DFT results

We ran MACE-MPA-0 (machine-learned potential) on Ca2TaSnO6 in P4/mmm and found that its formation energy is -2.6 eV per atom.

When ordered ZnS0.5Se0.5 in P3m1 (at 3 GPa) is calculated with DFT-HSE06, the theoretical smallest direct gap is 2.625 eV.

When ordered Sn0.25Si0.75O2 in P3m1 is calculated with DFT-PBEsol, the lowest optical phonon at the zone centre (negative if imaginary) is -194.1 cm⁻¹.

When ordered WSe1.25Te0.75 in Cm (+0.8% biaxial strain in the (100) plane) is calculated with PBE+D3(BJ), the lattice constant a is 27.03 Å, the lattice constant b is 3.389 Å, the lattice constant c is 5.847 Å, the density is 9.573 g/cm³, the mean distance to the nearest neighbour is 2.587 Å and the shortest distance from W to its first shell of neighbours is 2.538 Å.

When Nb3WCo12 in P4/mmm is calculated with DFT-PBE, the formation energy is -0.2 eV per atom.

We ran optB86b-vdW on WP in P63/mmc (at 2.5 GPa, started as NiAs type) and found that its density of states within about 0.2 eV of the Fermi level is 0.382 states/eV per atom, its mean Fermi velocity is 6.723 10⁵ m/s and its enthalpy relative to the WC type structure is 67.78 meV/atom.

When TiMoRu3Co3 in P-4m2 is calculated with MACE-MPA-0 (machine-learned potential), the lowest optical phonon at the zone centre (negative if imaginary) is 119.6 cm⁻¹.

We ran DFT-PBEsol on LiCuS in P-42m and found that its density is 4.091 g/cm³, its mean distance to the nearest neighbour is 2.374 Å, its lattice constant a is 5.482 Å and its lattice constant c is 5.540 Å.

We ran DFT-PBEsol on MnNiSb6 in C2/m and found that its density of states within about 0.4 eV of the Fermi level is 0.452 states/eV per atom, its spin polarisation near the Fermi level is -60.30 % and its largest spin moment on one atom is 1.256 μB.

We ran DFT-r2SCAN on ordered W0.5Mo0.5Co3 in P-6m2 (at 10 GPa) and found that its net magnetic moment is 0.4 μB per atom.

When ordered Cd0.5Zn0.5O in R3m (at 4 GPa) is calculated with PET-OMat-S (machine-learned potential), the volume is 14 Å³ per atom.

When gamma-GaSe (+1% biaxial strain in the (0001) plane) is calculated with PBE+D3(BJ), the volume is 25 Å³ per atom. When unstrained GaSe (P63/mmc) is measured, the volume is 24.13 Å³/atom (diffraction).

We ran PET-MAD-S 1.6+D3(BJ) (machine-learned potential) on CdI2-type NiO2 (-1% biaxial strain in the (0001) plane) and found that its volume is 10 Å³ per atom.

We ran DFT-PBEsol on ordered AlAs0.25Sb0.75 in Cm (+0.75% biaxial strain in the (010) plane) and found that its volume is 28 Å³ per atom.

When LuInAl2As4 in P4/mmm is calculated with DFT-r2SCAN, the volume is 21 Å³ per atom.

When Ga2SbBi in R3m (on the lattice of Al2SbBi) is calculated with r2SCAN+SOC, the density of states at the Fermi level is 0.035 states/eV per atom.